Simulation summary

PBE gives Cr2CN in No. 166 ((0001)-layered antiferromagnetic order) (remark: doubtful) a DOS near E_F (about ±0.4 eV) of 0.807 states/eV per atom.
r2SCAN+D3(BJ) predicts that K2Hg3Pb2S8 in C2 has a hole effective mass m_h* harmonically averaged over directions of 0.943 m0.
Measurements on unstrained SiO2 (P42/mnm) find an optical gap of 8.75 eV (single crystal, 290 K, optical absorption threshold). PBEsol+D3(BJ) predicts that silicon(IV) oxide (SiO2) in No. 15 (under uniaxial strain of -4.5% in the [010] direction) has a computed direct gap E_g,dir of 6.179 eV.
PBE gives Be3ZnO3Se in No. 6 (under uniaxial strain of +1.5% in the [100] direction) an elastic strain energy of 1.087 meV atom⁻¹ and a stress along the uniaxial loading direction (positive for tension) of 2.445 GPa.